Computed values

At the r2SCAN level, Mo$_{3}$Fe$_{3}$GaGe (Pm, no. 6) (lattice parameters set to Mo$_{3}$Fe$_{3}$SnGe values) shows a net magnetic moment of 0.91 μB/atom.

At the PBE level, CoCuAl$_{2}$ (Cmme, no. 67) (biaxially strained by +1.5% in the (001) plane) shows a lattice constant a of 5.096 Å, a lattice constant b of 8.025 Å, a lattice constant c of 5.005 Å, a density of 5.726 g/cm³, a mean distance to the nearest neighbour of 2.494 Å and a shortest distance from Co to its first shell of neighbours of 2.486 Å.

At the PBE0@PBE level, demicheleite-(I) (bismuth sulfide iodide) (+3% strain along the [010] axis, no transverse cell relaxation) shows a theoretical band gap of 3.03 eV. As measured, unstrained BiSI (Pnma) has a band gap of 1.59 eV.

According to PBEsol, HfO2 (P42/nmc) (-1% uniaxial strain along [001]) has an energy relative to the unstrained cell of 1.268 meV/atom and a uniaxial stress, positive in tension of -3.400 GPa.

According to r²SCAN+D4, InGaS$_{2}$ (R3m, no. 160) has a mean electron effective mass of 0.19 m_e.

According to PET-OMAD-S (machine-learned potential), Au2In3Sn (R3m) has a volume of 23.6 Å³/atom.

According to r2SCAN, berthierite (FeSb$_{2}$S$_{4}$) (biaxially strained by -1.2% in the (001) plane) has an energy relative to the unstrained cell of 2.336 meV/atom and a mean in-plane stress, positive in tension of -1.502 GPa.

At the vdW-DF-cx level, Rb$_{2}$Ni$_{3}$S$_{4}$ (Fmmm, no. 69) (ε_[010] = -1.5%, uniaxial) shows a theoretical band gap of 0.59 eV.